Simulation summary

Sn3(PO4)F3 in R3, #146 by r2SCAN+rVV10 → V/N 16.6 Å3/atom; vs measured: volume = 17.34 Å³/atom (diffraction)